Computed values

With SevenNet-l3i5 (machine-learned potential), we obtain for Ge1 Pd1 Ti1 (P-6m2, no. 187) a volume per atom of 16 Å³ per atom. As measured, Ge1 Pd1 Ti1 (P-62m) has a volume of 15.52 Å³/atom (293 K, diffraction).

With PET-OMat-S (machine-learned potential), we obtain for Cu1 Fe8 Mn1 Ni2 Pd4 (I4/mmm, no. 139) a volume per atom of 13 Å³ per atom.

With MACE-MPA-0 (machine-learned potential), we obtain for Ag4MnCoAl2S8 (C2) a volume per atom of 21 Å³ per atom.

With DFT-r2SCAN, we obtain for Ni₃C (nickel carbide) (P6₃22, no. 182) a volume per atom of 10 Å³ per atom.

With DFT-PBEsol, we obtain for ordered Hf₀.₂Ti₀.₈Zn (P4/mmm, no. 123) a volume per atom of 15 Å³ per atom.

Calculations on WCo5PtAl (Amm2) with PET-OMat-S (machine-learned potential) yield a volume per atom of 12 Å³ per atom.

With DFT-HSE06, we obtain for PdRhAg (P2/m) a volume per atom of 15 Å³ per atom.

With DFT-r2SCAN, we obtain for half-Heusler MnPtSn (F-43m) a volume per atom of 20 Å³ per atom. In the lab, it shows a volume of 20.48 Å³/atom (diffraction).

With DFT-r2SCAN, we obtain for C4 Ta3 Ti1 (R-3m, no. 166) a volume per atom of 11 Å³ per atom.

With DFT-HSE06, we obtain for Bi1 Cl6 Li2 Rb1 (R-3, no. 148) a volume per atom of 30 Å³ per atom.

With PET-OMAD-S (machine-learned potential), we obtain for NbW2Pt2Si6 (Cm) a volume per atom of 14 Å³ per atom.

With DFT-r2SCAN, we obtain for GeSiC (I41md) a volume per atom of 14 Å³ per atom.

With DFT-PBEsol, we obtain for H1 Na3 Te1 (Pm-3m, no. 221) a volume per atom of 21 Å³ per atom.

Calculations on ordered CaCuAs₀.₅Sb₀.₅ (P-6m2, no. 187) with MACE-MPA-0 (machine-learned potential) yield a volume per atom of 22 Å³ per atom.

Calculations on O10 Os1 P2 Ru3 (C2/m, no. 12) with MACE-MPA-0 (machine-learned potential) yield a volume per atom of 12 Å³ per atom.

With DFT-PBEsol, we obtain for Ca1 Co1 H6 Na1 (F-43m, no. 216) a volume per atom of 9 Å³ per atom.